Calculated properties

Compound  Symmetry  Case  Functional  Remark  Result  observed
Ir7Sc4Si6  Im-3m  Sb_Si, 1 in 12  PET-OMat-S (machine-learned potential)  -  substitution energy E_sub 1.11 eV  -
Ge3Sn3N8  C2  -  HSE06  -  theoretical largest spacing between adjacent energy levels near the Fermi level 1.922 eV; theoretical HOMO-LUMO gap 1.922 eV  -
beta-NaFeO2-type LISe  -  (010) slab, 4.3 Å film  PBE0@PBE  -  theoretical VBM–CBM gap 3.86 eV  bulk LiInSe2 (Pna21): band gap 2.83 eV (300 K, UV-vis-NIR transmission)
AlIn3N4  P3m1  (11-20) slab, 6.9 Å film  PBEsol  -  surface energy 1.38 J/m^2  -
MgKP  P4/nmm  neutral V_K, 24-atom cell  PBEsol  doubtful: the moment doesn't fit the electron count, so bands are partly filled on this k-mesh  theoretical largest spacing between adjacent energy levels near the Fermi level 1.832 eV; theoretical HOMO-LUMO gap 0.000 eV  -
Ga2InN3  Cm  (010) slab, 10.0 Å film  HSE06@PBE  -  EA 4.31 eV  -
α-bismuth triselenide  -  -  PBEsol+D3(BJ)  doubtful: the gap is so narrow that the bands may be crossed or inverted  theoretical VBM–CBM gap 0.12 eV  band gap 0.35 eV (rhombohedral alpha)
CuScTe2  P3m1  (11-20) slab, 4.2 Å film  r²SCAN  -  ionization potential 5.25 eV  -
BeCo  Pm-3m  (110) surface, 10.9 Å film  PBEsol  -  density of states within about 0.2 eV of the Fermi energy 1.005 states/eV per atom; degree of spin polarisation around EF -50.89 %; largest local magnetic moment (spin contribution) 0.891 μ_B  -
hcp elemental lead  -  (0001) slab, 5.8 Å film  WC  -  density of states within about 0.2 eV of the Fermi energy 0.479 states/eV per atom  -
VWS2Se2  P3m1  Bi_W, 1 in 4  HSE06  -  net magnetic moment of the simulation cell (spin only) 3.436 μ_B; largest local magnetic moment (spin contribution) 1.140 μ_B  -
Pb2TeSe  Pmc2_1  (110) slab, 6.4 Å film  LDA  -  ionization potential 4.80 eV  -
ZrO2  P42/nmc  (100) surface, 7.2 Å film  MACE-MPA-0+D3(BJ) (machine-learned potential)  -  surface energy 1.22 J/m^2  ZrO2 (tetragonal, P42/nmc): mean surface energy 0.9 J/m² (powder, nanostructure, surface enthalpy, nanocrystalline, area from XRD crystallite size, oxide melt solution calorimetry)
SnGeSiN4  P2_1/m  (010) slab, 7.8 Å film  HSE06@PBE  -  theoretical VBM–CBM gap 1.26 eV  -
ZrHfN2  P4/mmm  (110) slab, 6.8 Å film  PET-MAD-S 1.6 (machine-learned potential)  -  surface energy 1.44 J/m^2  -
Bi2S3  -  Br substituting for S (3-fold site) in a sheet, 1 in 18  r2SCAN+D3(BJ)  doubtful: it includes the strain energy of another functional's geometry  substitution energy E_sub 0.13 eV  -